{"formula": "SiC", "sg": "P3m1, no. 156", "case": "+1% uniaxial deformation along [1-100]", "xc": "DFT-PBEsol", "volume [Å3/atom]": 10.8, "experiment": "unstrained SiC (R3m): volume 10.33 Å³/atom (diffraction)"}
{"formula": "cubic BAs", "sg": "F-43m", "case": "+2.4% biaxial strain in the (001) plane", "xc": "DFT (r2SCAN)", "volume [Å3/atom]": 14.2, "experiment": "unstrained BAs (F-43m): volume 13.63 Å³/atom (diffraction)"}
{"formula": "O3-type NaCoO2", "case": "under 10 GPa pressure", "xc": "PET-OMAD-S (machine-learned potential)", "volume [Å3/atom]": 8.7}
{"formula": "AlB2-type NbB2", "sg": "P6/mmm", "xc": "MACE-MPA-0 (machine-learned potential)", "volume [Å3/atom]": 9.5}